Simulation summary

[HSEsol] HfSiC2 [No. 186]: calculated Eg = 1.7 eV
[PBEsol] CoGa3 [P42/mnm]: crystal density = 7.282 g/cm^3, mean nearest-neighbour distance = 2.350 Å, unit-cell edge length a = 6.193 Å, c = 6.377 Å, d_avg (Ga site to first-shell neighbours) = 2.402 Å; vs experiment: a = 6.242, c = 6.441 Å (powder X-ray diffraction with Si internal standard)